Computed values

C₄H₈N₂O₂Se (P1̄, no. 2)
functional: r2SCAN+D3(BJ)
V/N: 9.6 Å3/atom

SrGa2AsPO7 (R3)
functional: DFT (PBEsol)
V/N: 15.9 Å3/atom

Cu₂CoAl₂ (I4/mmm, no. 139)
functional: hybrid DFT (HSE06)
computed band gap: 0.00 eV

Co2ZnSn4 (R-3m)
functional: DFT (PBEsol)
lowest ω_opt(Γ) (< 0 if imaginary): 72.68 cm^-1

FePdMg2N (P4/mmm)
functional: MACE-MPA-0 (machine-learned potential)
lowest ω_opt(Γ) (< 0 if imaginary): 85.11 cm^-1

MoRu₁₂ (Im3̄, no. 204), +1.5% (001) biaxial strain, out-of-plane dimension fixed
functional: DFT (r2SCAN)
electronic density of states near the Fermi level (within about 0.4 eV): 1.117 states/eV per atom
elastic strain energy: 12.83 meV per atom
mean in-plane stress σ∥ (positive = tensile): 9.545 GPa

Cu2NiSiSe4 (Pmn21)
functional: DFT (r2SCAN)
electronic density of states near the Fermi level (within about 0.4 eV): 0.416 states/eV per atom
spin polarization P close to the Fermi level: -34.79 %
largest local magnetic moment (spin contribution): 1.059 μ_B

GaIn4AsP4 (R3m)
functional: DFT (PBEsol)
E_form: -0.22 eV per atom

Pd₃In₄ (C2/m, no. 12)
functional: DFT-LDA
remark: doubtful: it includes the strain energy of another functional's geometry
E_form: -0.36 eV per atom

Hf5SSe4Te5 (P3m1)
functional: rev-vdW-DF2
computed band gap: 0.00 eV

Sr₂ZrO₂Se₂ (I4/mmm, no. 139)
functional: DFT (PBEsol)
arithmetic mean of the Voigt and Reuss shear moduli: 50.36 GPa
polycrystalline Young's modulus (Hill): 124.5 GPa
elastic stiffness coefficient c11: 200.1 GPa
elastic stiffness coefficient c12: 78.80 GPa
elastic stiffness coefficient c13: 25.42 GPa

WTi₄ (C2/m, no. 12)
functional: RPA@r2SCAN
E_form: 0.06 eV per atom

AuNiSn₄ (I4̄m2, no. 119)
functional: SevenNet-l3i5 (machine-learned potential)
V/N: 23.5 Å3/atom

cubic BaFeO₃ (Pm3̄m, no. 221), uniaxially strained by +1.2% along [111]
functional: optPBE-vdW
net magnetization: 0.70 μB/atom
lab value: unstrained BaFeO3 (cubic perovskite, Pm-3m): saturation moment per atom = 0.7 μB (powder, in a saturating field, magnetisation)

TiZr₃SSe₇ (P3m1, no. 156), +3.6% (0001) biaxial strain
functional: rVV10
elastic strain energy: 23.22 meV per atom
mean in-plane stress σ∥ (positive = tensile): 3.977 GPa

CH₇P₇O₄ (Pc, no. 7), +2% (100) biaxial strain
functional: r2SCAN+D3(BJ)
remark: doubtful
direction-averaged hole mass mh (harmonic mean): 1.583 m0

Ba2InSnP (P21/m)
functional: MS0
remark: doubtful: the gap is so narrow that the bands may be crossed or inverted
computed lowest direct bandgap: 0.310 eV

WGe₂ (P6₂22, no. 180)
functional: SevenNet-0 (machine-learned potential)
E_form: 0.01 eV per atom

Fe₂CoAl₂Ga₂ (Fmmm, no. 69), -1.5% (001) biaxial strain
functional: r2SCAN-L
electronic density of states near the Fermi level (within about 0.2 eV): 0.397 states/eV per atom

Ag₂CdGeSe₂Te₂ (P1, no. 1)
functional: vdW-DF-C09
remark: doubtful: it includes the strain energy of another functional's geometry
E_form: -0.03 eV per atom

MgWMn₂B₄ (Pmmm, no. 47)
functional: PBEsol+DMFT
max. long-lived d moment (PM state): 0.773 μ_B
largest instantaneous d-electron local moment: 2.054 μ_B
quasiparticle mass renormalisation: 1.828

NbWCu₂Al₄ (C222, no. 21), P4̄m2-ordered
functional: DFT (r2SCAN)
V/N: 14.6 Å3/atom

BeZnSeTe (Pmm2, no. 25), -3% (010) biaxial strain
functional: DFT (PBEsol)
V/N: 21.3 Å3/atom

InB3N2As2 (Pmm2)
functional: r2SCAN+D3(BJ)
remark: doubtful
direction-averaged hole mass mh (harmonic mean): 0.392 m0